Calculated properties

Formula & Symmetry & System & measured & Functional & Remark & Result \\
\hline
Ti2MoCo & P2/m & - & - & EAM (force field) & - & shear modulus (Hill average) 49.16 GPa; Young's modulus (Hill average) 131.0 GPa; Poisson's ratio (Hill average) 0.332; longitudinal speed of sound in a polycrystal 5.446 km/s; transverse speed of sound in a polycrystal 2.729 km/s; elastic Debye temperature 363.5 K \\
As$_2$In$_5$P$_3$ & No. 119 & - & - & PBEsol & - & shear modulus (Hill average) 29.71 GPa; Young's modulus (Hill average) 76.80 GPa; elastic constant C11 108.1 GPa; elastic constant C12 28.45 GPa; elastic constant C13 48.74 GPa \\
Cr$_2$N$_3$Nb & No. 71 & - & - & MACE-MPA-0 (machine-learned potential) & - & shear modulus (Hill average) 71.54 GPa; Young's modulus (Hill average) 194.4 GPa; Poisson's ratio (Hill average) 0.359; longitudinal speed of sound in a polycrystal 6.816 km/s; transverse speed of sound in a polycrystal 3.200 km/s; elastic Debye temperature 506.9 K \\
CaMoO$_2$S & No. 123 & - & - & MACE-MPA-0 (machine-learned potential) & - & shear modulus (Hill average) 39.09 GPa; Young's modulus (Hill average) 103.4 GPa; elastic constant C11 272.1 GPa; elastic constant C12 137.1 GPa; elastic constant C13 13.87 GPa; elastic constant C33 122.8 GPa \\
LiPt$_7$ & No. 225 & cell parameters taken from Pt$_7$Cu & - & GFN1-xTB (tight binding) & - & shear modulus (Hill average) 16.67 GPa; Young's modulus (Hill average) 47.97 GPa; elastic constant C11 165.0 GPa; elastic constant C12 114.5 GPa; elastic constant C44 12.54 GPa; Poisson's ratio (Hill average) 0.439 \\
S$_8$Sn$_2$TiZr & No. 12 & - & - & PET-OMAD-S (machine-learned potential) & - & shear modulus (Hill average) 24.94 GPa; Young's modulus (Hill average) 61.60 GPa; Poisson's ratio (Hill average) 0.235; longitudinal speed of sound in a polycrystal 4.250 km/s; transverse speed of sound in a polycrystal 2.502 km/s; elastic Debye temperature 294.7 K \\
gallium monophosphide (GaP) & No. 205 & - & GaP (F-43m): shear modulus = 55.3 GPa (isotropic average of measured elastic constants), Young's modulus = 140 GPa & r2SCAN & - & shear modulus (Hill average) 62.58 GPa; Young's modulus (Hill average) 150.6 GPa; elastic constant C11 166.9 GPa; elastic constant C12 43.33 GPa; elastic constant C44 63.11 GPa \\
Co$_5$Fe$_2$Pd$_3$ & No. 156 & - & - & EAM (force field) & - & shear modulus (Hill average) 54.29 GPa; Young's modulus (Hill average) 147.2 GPa; elastic constant C11 242.8 GPa; elastic constant C12 152.5 GPa; elastic constant C13 112.7 GPa; elastic constant C33 284.9 GPa \\
AgLaO$_6$V$_2$ & No. 123 & - & - & MACE-MPA-0 (machine-learned potential) & - & shear modulus (Hill average) 59.81 GPa; Young's modulus (Hill average) 161.8 GPa; elastic constant C11 254.5 GPa; elastic constant C12 135.9 GPa; elastic constant C13 155.5 GPa; elastic constant C33 248.1 GPa \\
LaMg$_2$NbO$_6$ & No. 12 & - & - & MACE-MPA-0 (machine-learned potential) & - & shear modulus (Hill average) 41.35 GPa; Young's modulus (Hill average) 111.2 GPa; Poisson's ratio (Hill average) 0.344; longitudinal speed of sound in a polycrystal 6.222 km/s; transverse speed of sound in a polycrystal 3.032 km/s; elastic Debye temperature 421.8 K \\
GdIn$_3$ & No. 221 & - & - & CHGNet 0.3.0 (machine-learned potential) & - & shear modulus (Hill average) 6.83 GPa; Young's modulus (Hill average) 19.70 GPa; elastic constant C11 63.42 GPa; elastic constant C12 54.35 GPa; elastic constant C44 8.98 GPa; Poisson's ratio (Hill average) 0.443 \\
L12 Fe$_3$Ni & - & - & - & EAM (force field) & doubtful: the cell is unstable against strain in DFT & shear modulus (Hill average) 38.30 GPa; Young's modulus (Hill average) 104.4 GPa; elastic constant C11 137.6 GPa; elastic constant C12 121.6 GPa; elastic constant C44 92.84 GPa; Poisson's ratio (Hill average) 0.363 \\